kesterite Cu$_2$MgSnS$_4$; the study of doping limits (r2SCAN, against HSE06's band edges); CBM energy minus n-type Fermi-level pinning energy: 0.57 eV; p-type pinning energy relative to the VBM: 0.31 eV; lower of the n-type and p-type doping limits: 0.31 eV
zirconium gallium nitride Zr$_4$GaN$_2$ in P6$_3$/mmc, #194; DFT-PBEsol; volumetric mass density: 6.91 g/cm3; energy above the lowest-energy combination of other phases: 90 meV atom⁻¹; electronic density of states at the Fermi level N(E$_F$): 0.64 per eV per atom
NaNb3O8 in Pmmn; DFT-HSE06; computed E$_g$^dir: 4.30 eV
yttrium zirconium nitride YZr$_5$N$_6$ in C2/m, #12; r2SCAN+rVV10; particle elongation (Gibbs–Wulff construction): 1; equilibrium crystal shape (ECS) flatness: 1; surface area fraction of the dominant form on the equilibrium crystal shape: 65 %; Wulff-shape surface energy Σγ_hkl A$_{hkl}$/ΣA_hkl: 1.78 J/m^2; energy of formation for a particle 5 nanometres in size: -1.817 eV per atom; sphericity of the Wulff shape: 0.81
intermetallic Ca$_5$Al$_2$Bi$_6$ in Pbam, #55; DFT-r2SCAN; mean atomic volume: 31 Å³ per atom
indium chromium fluoride In$_3$CrF$_6$ in R$\bar{3}$, #148; r2SCAN+U; volumetric mass density: 5.15 g/cm3; energy above the lowest-energy combination of other phases: 20 meV atom⁻¹
lanthanum titanium nitride LaTiN$_2$ in Pmmn, #59, (103) surface plane; DFT-r2SCAN; workfunction: 2.9 eV
intermetallic ScZr$_2$In in P4/mmm, #123, (111) surface plane; r2SCAN+rVV10; workfunction: 4.0 eV
Li$_{16}$Fe$_8$CrB$_7$O$_{32}$ in C2, #5; DFT-HSE06 (remark: the magnetic order is undecided); net magnetization: 0.1 Bohr magnetons per atom
rubidium cadmium tin telluride Rb$_2$CdSnTe$_4$ in I$\bar{4}$2m, #121; DD-r2SCANH with spin-orbit coupling; computed VBM–CBM gap: 1.7 eV
intermetallic SrMg$_2$Pt in Cmcm, #63, (010) surface plane; RPBE (remark: on (010), next to Mg and Sr); dissociative adsorption barrier of gas-phase H$_2$ (RPBE): 0.62 eV; H$_2$ dissociation TS energy (RPBE): 0.62 eV; RPBE dissociative adsorption energy of H$_2$ (adjacent fragments): -0.70 eV
Y3VCo8 in R3m; DFT-r2SCAN; E$_f$: -0.1 eV per atom
potassium sulfide K$_2$S in P6$_3$/mmc, #194; DFT-HSE06; computed E$_g$^dir: 3.24 eV
calcium zinc phosphide Ca$_2$Zn$_2$P$_3$ in C2/m, #12, (100) surface plane; DFT-r2SCAN; surface energy: 0.8 J/m^2
chalcopyrite CuGaTe2 in I-42d; DD-r2SCANH with spin-orbit coupling; computed VBM–CBM gap: 1.1 eV [experimental value: band gap 1.23 eV (chalcopyrite)]
cadmium beryllium telluride CdBe$_4$Te$_5$ in I$\bar{4}$m2, #119, (118) surface plane; DFT-r2SCAN; surface energy: 0.5 J/m^2
ordered ZrGe$_{0.125}$Si$_{0.875}$ in P$\bar{1}$, #2; DFT-r2SCAN; B$_0$: 147 GPa
ordered AgAlSe$_{0.5}$S$_{1.5}$ in C2, #5, vanadium at the aluminum position; r2SCAN, against HSE06's band edges; defect donor level below the conduction band edge: 2.05 eV; acceptor CTL w.r.t. VBM: 2.55 eV; depth of the defect's deepest level from the nearer band edge: 0.86 eV
Sr$_8$Cu$_8$BrF$_{31}$ in Cm, #8; r2SCAN+U; mean atomic volume: 14 Å³ per atom
Mg3SbN in Pm-3m; r2SCANh; computed VBM–CBM gap: 1.7 eV [experimental value: Mg3SbN (Pm-3m): smallest direct gap 1.3 eV (film, 295 K, optical absorption onset)]
potassium zirconium iodide K$_2$ZrI$_6$ in R$\bar{3}$, #148; DFT-HSE06; computed VBM–CBM gap: 2.7 eV
Y$_{17}$Ir$_6$AsO$_{36}$ in P1, #1; r2SCANh; net magnetization: 0.0 Bohr magnetons per atom
Pd2Cu5Al in Pbam; DFT-r2SCAN; volumetric mass density: 9.18 g/cm3; energy above the lowest-energy combination of other phases: 35 meV atom⁻¹; cohesive energy: 4.19 eV per atom; electronic density of states at the Fermi level N(E$_F$): 0.24 per eV per atom
TaP in I41md, interstitial He; DFT-r2SCAN; He binding energy (one added atom): -4.19 eV; change in cell volume induced by one extra helium atom: 6.1 Å^3; change in total cell magnetisation on addition of one helium atom: 0.00 μB
silver zinc hafnium fluoride AgZn$_7$Hf$_8$F$_{48}$ in P$\bar{1}$, #2; DFT-r2SCAN (remark: the magnetic order is undecided); net magnetization: 0.0 Bohr magnetons per atom
titanium tantalum boride Ti$_2$Ta$_3$B$_6$ in Cmmm, #65, (101) surface plane; DFT-r2SCAN; workfunction: 4.3 eV
intermetallic Cr$_3$Ni$_7$ in C2/m, #12; DFT-r2SCAN; maximum magnetic moment on an individual atom: 2.54 μB; magnetic polarization J: 0.00 T; abs((N_↑ − N_↓)/(N_↑ + N_↓)) at E$_F$: 0.00 %; energy change from FM to the most stable non-FM ordering: -139 meV per magnetic atom
HfS3 in P21/m; r2SCAN+rVV10; net magnetization: 0.0 Bohr magnetons per atom
NaGe$_2$N$_3$ in Cmc2$_1$, #36; DFT-r2SCAN; r2SCAN-calculated ε$_{inf}$: 4.70
Ag$_2$HgSiSe$_4$ in Pmn2$_1$, #31; DFT-r2SCAN; volumetric mass density: 6.12 g/cm3; energy above the lowest-energy combination of other phases: 5 meV atom⁻¹; cohesive energy: 2.95 eV per atom
zinc beryllium sulfide Zn$_3$BeS$_4$ in I$\bar{4}$2m, #121; DFT-HSE06; computed E$_g$^dir: 3.99 eV
lead indium sulfide PbIn$_2$S$_4$ in Pnma, #62, (100) surface plane; r2SCAN+rVV10; VBM depth below vacuum: 6.4 eV